{"formula": "BaSrMnWO₆", "sg": "F-43m", "case": "P = 16 GPa", "xc": "SevenNet-0 (machine-learned potential)", "volume [Å³ per atom]": 12.7}
{"formula": "Sc2AlN3", "sg": "I4/mmm", "xc": "PBE", "density [g/cm³]": 4.122, "mean distance to the nearest neighbour [Å]": 2.102, "lattice constant a [Å]": 3.129, "lattice constant c [Å]": 13.07, "mean distance from the Al site to its 6 nearest neighbours [Å]": 2.169}
{"formula": "AlTaSe₄", "sg": "P-6m2", "xc": "PBE+D3(BJ)", "volume [Å³ per atom]": 20.8}
{"formula": "Hf3TiW8", "sg": "R3m", "case": "+0.8% uniaxial strain along [0001]", "xc": "PBE", "mean transverse strain [%]": -0.233}
{"formula": "Ba₂ZrSnO₆", "sg": "Fm-3m", "xc": "PBE", "density [g/cm³]": 6.466, "mean distance to the nearest neighbour [Å]": 2.277, "lattice constant a [Å]": 8.417, "mean distance from the Zr site to its 6 nearest neighbours [Å]": 2.108}
{"formula": "OsTeSe", "sg": "Pmn2₁", "xc": "PBEsol", "mean electron mass [electron masses]": 0.37}
{"formula": "Li₂BiAsO₆", "sg": "P4/m", "case": "P = 6 GPa", "xc": "PBE", "lattice constant a [Å]": 5.264, "lattice constant c [Å]": 3.955, "density [g/cm³]": 5.966, "mean distance to the nearest neighbour [Å]": 1.972, "mean distance from the As site to its 6 nearest neighbours [Å]": 1.877}
{"formula": "beta-titanium", "experiment": "Ti (P63/mmc): Poisson's ratio 0.321 (293 K), longitudinal speed of sound 6000 m/s (mean value), transverse speed of sound 3.12 km/s", "xc": "r2SCAN", "elastic constant C12 [GPa]": 83.58, "elastic constant C44 [GPa]": 6.49, "largest spin moment on one atom [μB]": 0.831, "Poisson's ratio (Hill average)": 0.443, "longitudinal speed of sound in a polycrystal [km/s]": 5.165, "transverse speed of sound in a polycrystal [km/s]": 1.659}
{"formula": "LaYH₆O₆", "sg": "P-6", "xc": "LAK", "volume [Å³ per atom]": 9.6}
{"formula": "Ti4Co7Ge3Si3", "sg": "R3m", "case": "-3% biaxial strain in the (0001) plane", "xc": "r2SCAN", "volume [Å³ per atom]": 12.0}
{"formula": "PtPdTe4", "sg": "P21/c", "case": "+2.4% uniaxial strain along [001]", "xc": "LDA", "calculated band gap [eV]": 0.00}
{"formula": "W₂MoO₉", "sg": "Cmmm", "case": "sheared by +2.25% between the [010] and [100] axes", "xc": "PBEsol", "remark": "doubtful: the gap is so narrow that the bands may be inverted", "hole mass (harmonic mean over directions) [m_e]": 1.840}
{"formula": "Co₂CuAl", "sg": "P4/mmm", "xc": "WC", "net moment [μB per atom]": 0.31}
{"formula": "Rb₂GeSe₃", "sg": "C2/m", "case": "-1.6% strain applied along the [001] axis", "xc": "LDA", "calculated band gap [eV]": 1.22}
{"formula": "CaSe₂", "sg": "I4/mmm", "case": "+1% strain applied along the [001] axis", "xc": "r2SCAN+rVV10", "volume [Å³ per atom]": 26.7}
{"formula": "InGaAl2N4", "sg": "Pm", "case": "+2% biaxial strain in the (001) plane", "xc": "PET-OMat-S (machine-learned potential)", "energy relative to the unstrained cell [meV/atom]": 9.560, "mean in-plane stress, positive in tension [GPa]": 6.173}
{"formula": "NbW₂S₅Se", "case": "sheet, uniaxial strain of +1.5% parallel to the shortest primitive vector", "xc": "PBE", "remark": "doubtful", "work function [eV]": 5.79}
{"formula": "Re₂S₃Se", "sg": "P3m1", "xc": "LDA", "volume [Å³ per atom]": 17.0}
{"formula": "BaTi2HfO6", "sg": "R32", "xc": "SevenNet-0 (machine-learned potential)", "energy of formation [eV per atom]": -2.92}
{"formula": "Mo4Se7S", "case": "sheet", "xc": "PW91", "remark": "doubtful", "electron affinity [eV]": 3.78}
{"formula": "Ge2SeTe", "sg": "P4/mmm", "xc": "PBEsol", "remark": "without LO-TO splitting", "top optical phonon [cm⁻¹]": 103}
{"formula": "lithium oxide", "sg": "Pn-3m", "experiment": "Li2O (antifluorite, Fm-3m): highest zone-centre phonon 520 cm⁻¹ (powder, Raman spectroscopy)", "xc": "PET-OMat-S (machine-learned potential)", "remark": "without LO-TO splitting", "top optical phonon [cm⁻¹]": 722}
{"formula": "GeBiSbTe₄", "case": "sheet", "xc": "PBEsol", "mean electron mass [electron masses]": 0.09}
{"formula": "In₃As₂Sb", "sg": "P3m1", "case": "+0.75% strain applied along the [11-20] axis", "xc": "PBEsol", "lattice constant a [Å]": 4.407, "lattice constant c [Å]": 10.80, "density [g/cm³]": 5.603, "mean distance to the nearest neighbour [Å]": 2.665, "shortest distance from Sb to its first shell of neighbours [Å]": 2.764, "longest distance from Sb to its first shell of neighbours [Å]": 2.820}